ZrTiPt2Cu2In2 (P-4m2) by DFT-PBEsol -> volume 16.2 Å³/atom
orthorhombic Bi1 In2 S6 Sb1 (Pmn2$_{1}$), under biaxial strain of +1.5% in the (100) plane by hybrid DFT (HSE06) -> longest distance from S to its first shell of neighbours 3.184 Å, strain normal to the (100) plane -0.493 %
Ni3Si (Pm-3m), +2% uniaxial strain along [110], other dimensions held by DFT-PBEsol -> density of states within about 0.2 eV of the Fermi level 0.567 states/eV per atom, mean Fermi velocity 1.490 10⁵ m/s, energy relative to the unstrained cell 5.039 meV/atom, uniaxial stress, positive in tension 7.524 GPa
Cu2As (Fm-3m), on the lattice of Rh2As by HSE12 -> density of states within about 0.2 eV of the Fermi level 0.301 states/eV per atom, mean Fermi velocity 10.31 10⁵ m/s
monoclinic Cs1 Nb1 Rb2 Se3 Te1 (Cm) by DD-r²SCANH -> calculated band gap 3.52 eV
cubic Ag1 Al1 Ir1 Nb1 (F-43m) by PET-OMat-S (machine-learned potential) (remark: without LO-TO splitting) -> highest zone-center phonon 239 cm-1
CdSiSb2 (I-42d) by PET-OMAD-S (machine-learned potential) (remark: without LO-TO splitting) -> highest zone-center phonon 327 cm-1
cubic Ag3 Li1 (Pm-3m) by DFT (r2SCAN) -> lowest optical phonon at the zone centre (negative if imaginary) 104.5 cm⁻¹
AgIn4AlSe8 (P-42m) by DFT (r2SCAN) -> electron effective mass 0.16 m_e
hexagonal N1 Ti1 (P6$_{3}$/mmc) by PET-MAD-S 1.6 (machine-learned potential) -> volume 9.9 Å³/atom [experimental value: N1 Ti1 (Fm-3m): volume = 9.49 Å³/atom (diffraction)]
D1a WNi$_{4}$, ε_[100] = +2%, uniaxial by DFT (r2SCAN) -> lowest optical phonon at the zone centre (negative if imaginary) 177.9 cm⁻¹
SrAu2PdGe (Imm2) by PET-MAD-S 1.6 (machine-learned potential) (remark: doubtful: it relaxed to a cell whose proportions differ from the given one's by over 8%) -> formation energy -0.60 eV/atom